[DFT (PBEsol)] D019 WCo3, spins alternating (0001) planes: average volume per atom = 11 A^3/atom; vs lab value: WCo3 (P63/mmc): volume = 11.69 Å³/atom (diffraction)
[DFT (LDA)] ZrHfSnS6 (space group P3m1, trigonal): average volume per atom = 21 A^3/atom
[CHGNet 0.3.0 (machine-learned potential)] Cu2CoSn (space group R3m, rhombohedral), at 2.5 GPa: average volume per atom = 14 A^3/atom
[DFT (r2SCAN)] Sr3GeO (space group Pnma): average volume per atom = 26 A^3/atom; vs lab value: volume = 25.73 Å³/atom (diffraction)
[DFT (PBEsol)] Ni2B (space group I4/mcm, tetragonal): average volume per atom = 8 A^3/atom; vs lab value: volume = 8.82 Å³/atom (diffraction)
[DFT (r2SCAN)] Ti3C2 (space group P-3m1, trigonal): average volume per atom = 12 A^3/atom
[PET-OMAD-S (machine-learned potential)] Sc4Pt2CoNi (space group R-3m, rhombohedral), at 8 GPa: average volume per atom = 15 A^3/atom
[DFT (r2SCAN)] CuAgGa2Se4 (space group Fmm2, orthorhombic): average volume per atom = 23 A^3/atom
[DFT (PBEsol)] Mg2HfZrN4 (space group P2/m, monoclinic), -1% biaxial strain in the (001) plane: average volume per atom = 11 A^3/atom
[DFT (r2SCAN)] Mn7Al2O6 (space group C2/m): average volume per atom = 12 A^3/atom
[DFT (PBEsol)] Ta2Ir5RuGe4 (space group I4/mmm, tetragonal): average volume per atom = 14 A^3/atom
[DFT (PBEsol)] wurtzite InN, +0.75% biaxial strain in the (0001) plane: average volume per atom = 16 A^3/atom; vs lab value: unstrained InN (P63mc): volume = 15.39 Å³/atom (diffraction)
[MACE-MPA-0 (machine-learned potential)] Ga4BP5 (space group I-4m2, tetragonal): average volume per atom = 19 A^3/atom
[DFT (LDA)] Sc6AsN5 (space group P31m, trigonal), +1% biaxial strain in the (0001) plane (remark: doubtful: it relaxed to a cell whose proportions differ from the given one's by over 8%): average volume per atom = 15 A^3/atom
[HSE06+D3] fcc Xe (space group Fm-3m, cubic): average volume per atom = 72 A^3/atom
[MS0] MgLaCo2Sb2 (space group P-3m1): average volume per atom = 20 A^3/atom
[DFT (PBEsol)] La4PtSe3 (space group Cmmm, orthorhombic), -0.5% uniaxial strain along [010]: average volume per atom = 27 A^3/atom
[EAM (force field)] Fe2Pt5Ni3 (space group C2/m): average volume per atom = 13 A^3/atom
[rev-vdW-DF2] MoO3 (space group Cmcm, orthorhombic), -1% uniaxial strain along [100]: average volume per atom = 13 A^3/atom; vs lab value: unstrained MoO3 (Pnma): volume = 12.69 Å³/atom (diffraction)
[DFT (r2SCAN)] Sr2PtNiO6 (space group R-3, rhombohedral): average volume per atom = 12 A^3/atom
[DFT (PBEsol)] Y3Ir2AgIn3 (space group P-62m, hexagonal), at 2 GPa: average volume per atom = 21 A^3/atom
[r²SCAN+rVV10] sudovikovite (PtSe2): average volume per atom = 21 A^3/atom; vs lab value: volume = 20.18 Å³/atom (diffraction)
[WC] InB6As7 (space group R3, rhombohedral): average volume per atom = 15 A^3/atom
[DFT (PBEsol)] ZrRu2Si3 (space group I4/mmm, tetragonal): average volume per atom = 16 A^3/atom